Simulation summary

Compound & Space group & Theory & Calculated bandgap [eV] & expt. \\
\hline
TlMg$_{3}$Cd$_{4}$Zn$_{8}$Se$_{16}$ & P$\bar{4}$2m & HSEsol & 0.39 & - \\
Cs$_{8}$Mg$_{3}$Cd$_{9}$Te$_{4}$S$_{12}$ & Pc & HSE06 hybrid DFT & 3.06 & - \\
KNbSi$_{3}$O$_{9}$ & P$\bar{6}$c2 & G0W0 with spin-orbit coupling & 6.38 & - \\
(H3O)NH4Ge2I6 & R3 & HSE06 hybrid DFT & 1.77 & - \\
MgSn(BO3)2 & R-3 & HSE06 hybrid DFT & 5.84 & - \\
Sc4NiSi8 & Pmm2 & r2SCAN meta-GGA & 0.00 & - \\
SrCa2SiO5 & I4/mcm & r2SCAN meta-GGA & 4.74 & - \\
Ca3CdO4 & P4/mmm & r²SCAN+rVV10 & 2.38 & - \\
TiSiSb & P4/nmm & r2SCAN meta-GGA & 0.00 & - \\
Mg$_{2}$BeTe$_{3}$ & Cmc2$_{1}$ & r²SCAN+rVV10 & 3.12 & - \\
LaBiSbI$_{3}$ & P3 & HSE06 hybrid DFT & 1.03 & - \\
YBiV2O8 & I-4m2 & HSE06 hybrid DFT & 4.05 & Bi0.5Y0.5VO4 (alloy, I41/amd): band gap 2.7 eV (diffuse reflectance onset) \\